V$_6$Ni$_{16}$Si$_7$ G-phase / GGA-PBEsol (remark: the magnetic order is undecided) / largest local moment: 0.59 Bohr magnetons / μ$_{0M}$: 0.00 T / abs(P(E$_F$)): 0.0 % / E(lowest non-FM order) − E(FM): -4 meV per magnetic atom
K$_3$W$_2$Cl$_9$ [R3] / r2SCAN+U / largest local moment: 1.80 Bohr magnetons / μ$_{0M}$: 0.00 T / E(lowest non-FM order) − E(FM): -352 meV per magnetic atom
Cs$_2$NiPdF$_6$ [R$\bar{3}$m] / r2SCAN+U / largest local moment: 1.74 Bohr magnetons / μ$_{0M}$: 0.14 T / E(lowest non-FM order) − E(FM): -71 meV per magnetic atom
BeMnCl$_4$ [I$\bar{4}$2m] / r2SCAN+U / largest local moment: 4.39 Bohr magnetons / μ$_{0M}$: 0.00 T / E(lowest non-FM order) − E(FM): -2.5 meV per magnetic atom
Cs7Ag2Cl10 [I-4m2] / r2SCAN+rVV10 (remark: the magnetic order is undecided) / largest local moment: 0.14 Bohr magnetons / μ$_{0M}$: 0.01 T / abs(P(E$_F$)): 28 % / E(lowest non-FM order) − E(FM): 0.0 meV per magnetic atom
Y$_2$Co$_5$B$_4$ [Fmmm] / r²SCAN / largest local moment: 0.55 Bohr magnetons / μ$_{0M}$: 0.05 T / abs(P(E$_F$)): 38 % / E(lowest non-FM order) − E(FM): 20 meV per magnetic atom
Sr$_2$Mn$_2$CuSb$_4$ [P4mm] / r²SCAN / largest local moment: 4.13 Bohr magnetons / μ$_{0M}$: 0.00 T / abs(P(E$_F$)): 0.0 % / E(lowest non-FM order) − E(FM): -219 meV per magnetic atom
Cs2InCrCl6 [Fm-3m] / r2SCAN+U / largest local moment: 2.88 Bohr magnetons / μ$_{0M}$: 0.00 T / E(lowest non-FM order) − E(FM): -19 meV per magnetic atom
SrCo$_3$I$_8$ [P$\bar{3}$m1] / r2SCAN+U / largest local moment: 2.65 Bohr magnetons / μ$_{0M}$: 0.00 T / E(lowest non-FM order) − E(FM): -1 meV per magnetic atom
AgMgPtO$_4$ [Imma] / r²SCAN / largest local moment: 0.43 Bohr magnetons / μ$_{0M}$: 0.00 T / E(lowest non-FM order) − E(FM): -9 meV per magnetic atom
La$_2$Mn$_2$O$_3$Se$_2$ [I4/mmm] / r2SCAN+rVV10 / largest local moment: 3.90 Bohr magnetons / μ$_{0M}$: 0.00 T / E(lowest non-FM order) − E(FM): -179 meV per magnetic atom [measured: ordered moment = 4.5 μB (tetragonal layered, for Mn, neutron powder diffraction)]
CsFeH$_3$ [Pm$\bar{3}$m] / r²SCAN / largest local moment: 3.20 Bohr magnetons / μ$_{0M}$: 0.00 T / abs(P(E$_F$)): 0.0 % / E(lowest non-FM order) − E(FM): -488 meV per magnetic atom
Li$_4$Mn$_3$F$_{12}$ [R$\bar{3}$] / r2SCAN+U / largest local moment: 4.19 Bohr magnetons / μ$_{0M}$: 0.00 T / E(lowest non-FM order) − E(FM): -1 meV per magnetic atom
KCu2CrCl6 [R-3] / GGA-PBE / largest local moment: 2.73 Bohr magnetons / μ$_{0M}$: 0.00 T / E(lowest non-FM order) − E(FM): -1 meV per magnetic atom
K2IrF6 [P-3m1] / GGA-PBE / largest local moment: 0.49 Bohr magnetons / μ$_{0M}$: 0.08 T / abs(P(E$_F$)): 100 % / E(lowest non-FM order) − E(FM): 8 meV per magnetic atom
Gd$_2$Pd$_3$Pt$_3$ [Im$\bar{3}$m] / r²SCAN (remark: the magnetic order is undecided) / largest local moment: 7.01 Bohr magnetons / μ$_{0M}$: 0.00 T / abs(P(E$_F$)): 0.0 % / E(lowest non-FM order) − E(FM): -1 meV per magnetic atom